First-principles data

With r²SCAN+D3(BJ), we obtain for In1 Mg2 Na1 S3 Se1 (space group Cm) (remark: doubtful: it includes the strain energy of another functional's geometry) a mixing enthalpy with respect to I4̄2m NaMg₂InSe₄ and I4̄2m NaMg₂InS₄ of 1.813 meV/atom.

With GGA-PBEsol, we obtain for Pt2Mo-type MoNi₂ (space group Immm) (biaxial ε_∥ = -4.5%, (001) plane) a lowest optical-branch frequency at the BZ center (negative for an imaginary mode) of 185.5 1/cm.

Calculations on ordered Mg₀.₁₂₅Hg₀.₈₇₅S₀.₁₂₅Se₀.₈₇₅ (space group P3m1) with HLE17 (remark: doubtful: the gap is so narrow that the bands may be crossed or inverted) yield a theoretical smallest direct gap of 0.042 eV.

Experiment gives Cu2O (Pn-3m) a volume of 12.96 Å³/atom (diffraction). Calculations on Cu₂O (cuprous oxide) (space group Pn3̄m) with r²SCAN0 yield a cell volume per atom of 12.9 Å³/atom.